L10 NiFe in P4/mmm, (110) surface, 3.5 Å film; PBEsol; magnetization M: 1.80 μB per atom
Ba2AlTaO6 in Fm-3m, no. 225, Cd-on-Al substitution, 1/4 substitution; r2SCAN (remark: doubtful); total spin moment m_s of the cell: 1 Bohr magnetons; maximum atom-resolved spin moment: 0.151 Bohr magnetons
AlN in Fm-3m, no. 225, Se-on-N substitution, 1/16 substitution; RPBE (remark: doubtful: it includes the strain energy of another functional's geometry); substitution energy: 8.71 eV
In2Al5 in C2/m, no. 12, (100) surface, 4.5 Å thick film; LDA; work function: 4.36 eV
GaS, 2D form; PBE; length of lattice vector a: 3.642 Å; z_max − z_min of the atomic positions: 4.671 Å
ZrN in Immm, no. 71; PBE; DOS near E_F (about ±0.4 eV): 0.337 states/eV per atom; polarization-averaged intraband plasma energy: 8.690 eV; direction-averaged resistivity scaling figure of merit (ρ_0λ): 6.726 10⁻¹⁶ Ω m² [experimental value: ZrN (Fm-3m): plasma energy 8.07 eV (at room temperature, by spectroscopic ellipsometry, on an epitaxial film)]
SnSi3 in R3m, Al substituting for Si (next to 4 Si), 1 in 21; SCAN (remark: doubtful: it includes the strain energy of another functional's geometry); substitution energy: 0.15 eV
Sc2Te3 in R-3m, no. 166, 2D form, 1 monolayer; LDA; EA: 5.04 eV
PtCuSn2 in Pnnm, no. 58, (010) surface, 3.5 Å thick film; PBE (remark: doubtful: it includes the strain energy of another functional's geometry); specific surface energy: 0.84 J/m²
LuThAl6 in P-6m2, neutral B interstitial, 24-atom cell; PBEsol; DOS near E_F (about ±0.4 eV): 0.410 states/eV per atom
C15 HfZn2, Mo-on-Hf substitution, 1/8 substitution; r2SCAN; substitution energy: 0.27 eV
CoNi3Si8 in P4/mmm, no. 123; PBE; DOS near E_F (about ±0.4 eV): 0.194 states/eV per atom
MgTe in F-43m, Bi substituting for Te, 1 in 16; r2SCAN; total spin moment m_s of the cell: 1 Bohr magnetons; maximum atom-resolved spin moment: 0.410 Bohr magnetons
Pd in Fm-3m, (001) surface, 3.9 Å film; BLYP; work function: 4.92 eV [experimental value: Pd (Fm-3m): work function 5.12 eV (given as minus the chemical potential of the bulk metal)]
SnHf2GeO8 in P2, no. 3; r2SCAN (remark: doubtful); hole effective mass (harmonic mean over directions): 1.842 m₀
BiSbTe3 in R3m, sheet, 1 layer; LDA+SOC; EA: 4.94 eV
HfThSi2O8 in I-4m2, (100) surface, 10.3 Å film; HSE06; ionization potential (IP): 8.06 eV
NbMoS4 in P-6m2, Sc substituting for Nb, 1 in 4; PBE+D3(BJ); DOS near E_F (about ±0.4 eV): 0.273 states/eV per atom
monoclinic Cu2SnS3, (010) surface, 11.4 Å thick film; PBEsol; EA: 4.85 eV
SbAs7S12 in Pm, no. 6; PBE+D3(BJ); E_f: -0.22 eV/atom
LaCu3Ni2 in Cmmm, no. 65; PET-OMat-S (machine-learned potential); volume: 15.0 Å³/atom
TaSnSe4 in C2/m; PBE+D3(BJ); avg. interlayer spacing: 5.969 Å
3R-NbS2, 2D form, 1 monolayer; PBE+D3(BJ); E_f: -1.06 eV/atom
TiTa2Al9 in C2/m, no. 12; r2SCAN+rVV10 (remark: doubtful: it includes the strain energy of another functional's geometry); E_f: -0.40 eV/atom